1. FeTe₂ in Pa3̄, No. 205: r2SCAN+rVV10 maximum atomic magnetic moment μ_max 3.00 μB, J_s 0.00 T, abs(P(E_F)) 0.00 %, magnetic energy difference ΔE = E_other − E_FM (lowest-energy other order) -32 meV per magnetic atom
2. Hf₃Si in P4₂/n, No. 86: DFT-r2SCAN density 11.82 g/cm3, decomposition energy (negative if stable) 39 meV atom⁻¹, cohesive energy E_c 6.49 eV/atom, total density of states (TDOS) at E_F 0.78 per eV per atom
3. CuLiO₃Ti in R3c, No. 161: DFT-HSE06 V/N 9.5 Å^3/atom
4. Cs₂LaN₄Re in Pmn2₁, No. 31: DFT-r2SCAN magnetic moment per atom 0.00 μ_B/atom
5. ISeTi in P2₁/c, No. 14, spin-restricted: r2SCAN+rVV10 V/N 26.5 Å^3/atom
6. AuB₃HfMg (0001) in P3̄m1, No. 164: DFT-r2SCAN electron work function 4.21 eV
7. ordered Ga₁.₅Al₀.₅O₃ in R3, No. 146, temperature: 300, carriers: electrons, doping: 19: r2SCAN's bands with HSE06's correction to the gap (with spin-orbit coupling) theoretical E_g (with SOC) 5.22 eV [measured: Ga1.5Al0.5O3 (alloy, monoclinic beta, C2/m): band gap 5.15 eV (film, XPS energy loss onset)]
8. Ga₂S₃ in Imm2, No. 44: DFT-r2SCAN density 3.56 g/cm3, decomposition energy (negative if stable) -29 meV atom⁻¹, cohesive energy E_c 3.72 eV/atom [measured: Ga2S3 (Cc): cohesive energy 3.92 eV per atom (heats of formation); Ga2S3 (α, monoclinic, Cc): density 3.74 g/cm³]
9. Al₂MoZn in I4/mmm, No. 139: DFT-r2SCAN ρ(300 K) for 8 nm × 8 nm wire from r2SCAN 74.9 uOhm cm
10. AgIn₂NaSe₄ in P2/m, No. 10: r2SCAN+rVV10 bulk elastic modulus 55 GPa
11. Ge₂Si₈Ta₂W₃ in P4/nmm, No. 129: r2SCAN+rVV10 magnetic moment per atom 0.00 μ_B/atom
12. Ti4ZnC3 in P63/mmc: DFT-r2SCAN V/N 12.0 Å^3/atom
13. F₂Zr in P1̄, No. 2: DFT-r2SCAN bulk elastic modulus 70 GPa
14. KBaYS3 in C2/m: DFT-r2SCAN V/N 28.2 Å^3/atom
15. Sr2BeSi2O7 in P-421m: DFT-r2SCAN (remark: without LO-TO splitting) ω_max(Γ) 994 cm⁻¹
16. CoNiPt (131) in Cmcm, No. 63: DFT-r2SCAN surface formation energy 1.85 J/m2